Simulation summary

[SevenNet-l3i5 (machine-learned potential)] monoclinic In3AlGa2Zn3O12 in Cm: isotropic shear modulus μ (Hill approximation) = 56.26 GPa, E_Hill = 150.8 GPa, Γ-point frequency of the computational cell's topmost phonon branch = 621.9 cm⁻¹, mixing energy relative to InGaZnO4 and InAlZnO4 in the R3m structure = -0.318 meV/atom
[MACE-MPA-0 (machine-learned potential)] rhombohedral BaSrHf6O12 in R3m: isotropic shear modulus μ (Hill approximation) = 25.08 GPa, E_Hill = 70.38 GPa, C11 = 212.6 GPa, C12 = 107.6 GPa, C13 = 68.64 GPa, C33 = 186.5 GPa
[PET-OMat-S+D3(BJ) (machine-learned potential)] monoclinic InGaSeTe in Cm: isotropic shear modulus μ (Hill approximation) = 12.67 GPa, E_Hill = 32.62 GPa, Poisson's ratio (Voigt–Reuss–Hill average) = 0.287
[PET-OMAD-S (machine-learned potential)] rock-salt zirconium nitride in Fm-3m: isotropic shear modulus μ (Hill approximation) = 134.1 GPa, E_Hill = 339.1 GPa, C11 = 530.4 GPa, C12 = 94.75 GPa, C44 = 95.85 GPa [experimental value: shear modulus = 159 GPa (NaCl type), Young's modulus = 500 GPa (cubic), C11 = 471 GPa (rock salt), C12 = 88 GPa (rock salt), C44 = 138 GPa (295 K, neutron scattering)]
[DFT-PBE] cubic InN (indium nitride) in F-43m: isotropic shear modulus μ (Hill approximation) = 51.40 GPa, E_Hill = 135.0 GPa, C11 = 157.7 GPa, C12 = 102.1 GPa, C44 = 77.52 GPa, Poisson's ratio (Voigt–Reuss–Hill average) = 0.313
[SevenNet-0 (machine-learned potential)] rhombohedral Hf4ZrC5 in R-3m: isotropic shear modulus μ (Hill approximation) = 151.5 GPa, E_Hill = 378.7 GPa, C11 = 444.2 GPa, C12 = 142.0 GPa, C13 = 171.5 GPa, C33 = 413.3 GPa
[SevenNet-0 (machine-learned potential)] rhombohedral Zr2CO in R-3m: isotropic shear modulus μ (Hill approximation) = 81.16 GPa, E_Hill = 214.0 GPa, C11 = 321.9 GPa, C12 = 147.8 GPa, C13 = 141.5 GPa, C33 = 270.7 GPa
[r2SCAN+D3(BJ)] ZnCdS2 in P-4m2: isotropic shear modulus μ (Hill approximation) = 23.82 GPa, E_Hill = 64.37 GPa, mixing energy relative to CdS and ZnS in the F-43m structure = 18.62 meV/atom, Poisson's ratio (Voigt–Reuss–Hill average) = 0.351, longitudinal acoustic velocity (polycrystalline average) = 4.756 km s⁻¹, shear sound speed (polycrystalline) = 2.278 km s⁻¹
[EAM (force field)] monoclinic TaW3Mo2 in Cm: isotropic shear modulus μ (Hill approximation) = 127.2 GPa, E_Hill = 329.8 GPa, Poisson's ratio (Voigt–Reuss–Hill average) = 0.296
[PET-OMAD-S (machine-learned potential)] c-zirconia: isotropic shear modulus μ (Hill approximation) = 112.9 GPa, E_Hill = 293.7 GPa, Poisson's ratio (Voigt–Reuss–Hill average) = 0.300, longitudinal acoustic velocity (polycrystalline average) = 7.915 km s⁻¹, shear sound speed (polycrystalline) = 4.230 km s⁻¹, θD from elastic constants = 636.3 K [experimental value: Young's modulus = 200 GPa (cubic, ceramic, 293 K), Poisson's ratio = 0.31 (cubic, 298 K); ZrO2 (monoclinic, P21/c): shear modulus = 97 GPa (polycrystal, extrapolated to zero porosity); ZrO2 (phase not stated): longitudinal speed of sound = 7020 m/s (ceramic, sample density 5.70 g/cm3), transverse speed of sound = 3660 m/s, or 3.66 km/s (ceramic, sample density 5.70 g/cm3)]
[PET-OMat-S (machine-learned potential)] orthorhombic SnGeSSe in Pmc21: isotropic shear modulus μ (Hill approximation) = 12.86 GPa, E_Hill = 31.86 GPa, Poisson's ratio (Voigt–Reuss–Hill average) = 0.238, longitudinal acoustic velocity (polycrystalline average) = 2.741 km s⁻¹, shear sound speed (polycrystalline) = 1.606 km s⁻¹, θD from elastic constants = 180.9 K
[PET-OMat-S (machine-learned potential)] monoclinic NiPtGeSi in Pm: isotropic shear modulus μ (Hill approximation) = 49.21 GPa, E_Hill = 132.3 GPa, Γ-point frequency of the computational cell's topmost phonon branch = 414.5 cm⁻¹, mixing energy relative to Ni2GeSi and Pt2GeSi in the P21/m structure = 16.52 meV/atom
[PET-OMat-S (machine-learned potential)] monoclinic HfZrSi2 in P21/m: isotropic shear modulus μ (Hill approximation) = 88.81 GPa, E_Hill = 220.9 GPa
[PET-OMat-S (machine-learned potential)] trigonal TiMo2WFe8 in P3m1: isotropic shear modulus μ (Hill approximation) = 87.59 GPa, E_Hill = 223.7 GPa, C11 = 292.4 GPa, C12 = 95.98 GPa, C13 = 108.7 GPa, C33 = 291.1 GPa
[MEAM (force field)] orthorhombic MnFe2Ni3 in Pmmm: isotropic shear modulus μ (Hill approximation) = 56.20 GPa, E_Hill = 152.2 GPa
[r2SCAN+D3(BJ)] Sc2GaN3 in Immm: isotropic shear modulus μ (Hill approximation) = 138.5 GPa, E_Hill = 343.7 GPa, Poisson's ratio (Voigt–Reuss–Hill average) = 0.241, longitudinal acoustic velocity (polycrystalline average) = 8.804 km s⁻¹, shear sound speed (polycrystalline) = 5.142 km s⁻¹, θD from elastic constants = 771.5 K
[EAM (force field)] orthorhombic Fe4CoNi3 in Cmmm: isotropic shear modulus μ (Hill approximation) = 49.63 GPa, E_Hill = 133.1 GPa, Poisson's ratio (Voigt–Reuss–Hill average) = 0.341
[PET-OMAD-S+D3(BJ) (machine-learned potential)] orthorhombic In2Al3PAs4 in Imm2: isotropic shear modulus μ (Hill approximation) = 30.63 GPa, E_Hill = 80.07 GPa
[PET-OMat-S (machine-learned potential)] hexagonal TaV3Nb2N6 in P-6: isotropic shear modulus μ (Hill approximation) = 153.7 GPa, E_Hill = 392.7 GPa, Γ-point frequency of the computational cell's topmost phonon branch = 698.5 cm⁻¹, mixing energy relative to Ta2NbN3 and V2NbN3 in the P-62m structure = -12.51 meV/atom, Poisson's ratio (Voigt–Reuss–Hill average) = 0.277, longitudinal acoustic velocity (polycrystalline average) = 7.978 km s⁻¹
[PET-OMAD-S (machine-learned potential)] monoclinic B4AlSbAs4 in Cm: isotropic shear modulus μ (Hill approximation) = 72.80 GPa, E_Hill = 178.1 GPa, Γ-point frequency of the computational cell's topmost phonon branch = 655.5 cm⁻¹, mixing energy relative to B4AlSb5 and B4AlAs5 in the Cm structure = 3.345 meV/atom, Poisson's ratio (Voigt–Reuss–Hill average) = 0.224, theoretical Vickers hardness (Hv, empirical model) = 10.99 GPa
[MACE-MPA-0 (machine-learned potential)] L12 Pd3Pt: isotropic shear modulus μ (Hill approximation) = 55.96 GPa, E_Hill = 151.7 GPa, mixing energy relative to Pt and Pd in the Fm-3m structure = -21.95 meV/atom, Poisson's ratio (Voigt–Reuss–Hill average) = 0.355, longitudinal acoustic velocity (polycrystalline average) = 4.245 km s⁻¹, shear sound speed (polycrystalline) = 2.010 km s⁻¹
[PET-OMat-S (machine-learned potential)] trigonal GeSi4C in P3m1: isotropic shear modulus μ (Hill approximation) = 55.95 GPa, E_Hill = 139.9 GPa, C11 = 152.8 GPa, C12 = 51.71 GPa, C13 = 53.79 GPa, C33 = 228.6 GPa
[PET-OMat-S (machine-learned potential)] Ru2Co3AgAl6 in P-3m1: isotropic shear modulus μ (Hill approximation) = 64.85 GPa, E_Hill = 172.0 GPa, C11 = 284.6 GPa, C12 = 123.5 GPa, C13 = 97.43 GPa, C33 = 279.6 GPa
[rVV10] hexagonal AlN (aluminum nitride) in P-6m2: isotropic shear modulus μ (Hill approximation) = 48.68 GPa, E_Hill = 123.9 GPa, C11 = 408.6 GPa, C12 = 228.1 GPa, C13 = 20.16 GPa, C33 = 27.87 GPa [experimental value: AlN (P63mc): shear modulus = 131 GPa (ceramic, average over several tests, plate impact tests); AlN (hexagonal, P63mc): Young's modulus = 350 GPa (ceramic)]
[SevenNet-0 (machine-learned potential)] hexagonal YFeNi3Pt in P-6m2: isotropic shear modulus μ (Hill approximation) = 51.34 GPa, E_Hill = 138.4 GPa, C11 = 210.3 GPa, C12 = 111.1 GPa, C13 = 116.9 GPa, C33 = 270.4 GPa
[SevenNet-l3i5 (machine-learned potential)] orthorhombic Cs3HF2 in Immm: isotropic shear modulus μ (Hill approximation) = 7.35 GPa, E_Hill = 18.29 GPa, Poisson's ratio (Voigt–Reuss–Hill average) = 0.244, longitudinal acoustic velocity (polycrystalline average) = 2.334 km s⁻¹, shear sound speed (polycrystalline) = 1.359 km s⁻¹, θD from elastic constants = 143.8 K
[PET-OMat-S (machine-learned potential)] orthorhombic Ti3MoCN in Imm2: isotropic shear modulus μ (Hill approximation) = 69.35 GPa, E_Hill = 183.4 GPa, Poisson's ratio (Voigt–Reuss–Hill average) = 0.323, longitudinal acoustic velocity (polycrystalline average) = 6.812 km s⁻¹, shear sound speed (polycrystalline) = 3.485 km s⁻¹, θD from elastic constants = 496.0 K
[MACE-MPA-0 (machine-learned potential)] Y2AlGaO6 in R3: isotropic shear modulus μ (Hill approximation) = 77.35 GPa, E_Hill = 191.4 GPa, C11 = 317.9 GPa, C12 = 146.9 GPa, C13 = 60.62 GPa, C33 = 111.8 GPa
[PET-OMAD-S (machine-learned potential)] orthorhombic Sr2Pt5Cd5 in Amm2: isotropic shear modulus μ (Hill approximation) = 40.35 GPa, E_Hill = 107.1 GPa
[Stillinger-Weber (force field)] Cd5S2Se2Te in I-4m2: isotropic shear modulus μ (Hill approximation) = 30.67 GPa, E_Hill = 77.17 GPa, C11 = 92.90 GPa, C12 = 27.31 GPa, C13 = 37.45 GPa, C33 = 88.36 GPa
[SevenNet-l3i5 (machine-learned potential)] monoclinic HgZn2O3 in Cm: isotropic shear modulus μ (Hill approximation) = 23.17 GPa, E_Hill = 64.46 GPa, Γ-point frequency of the computational cell's topmost phonon branch = 533.2 cm⁻¹, Poisson's ratio (Voigt–Reuss–Hill average) = 0.391, longitudinal acoustic velocity (polycrystalline average) = 4.192 km s⁻¹, shear sound speed (polycrystalline) = 1.774 km s⁻¹
[GFN1-xTB (tight binding)] cubic Ti4CN3 in Pm-3m: isotropic shear modulus μ (Hill approximation) = 118.4 GPa, E_Hill = 306.3 GPa, mixing energy relative to TiN and TiC in the Fm-3m structure = -42.42 meV/atom, Poisson's ratio (Voigt–Reuss–Hill average) = 0.294, longitudinal acoustic velocity (polycrystalline average) = 8.629 km s⁻¹, shear sound speed (polycrystalline) = 4.662 km s⁻¹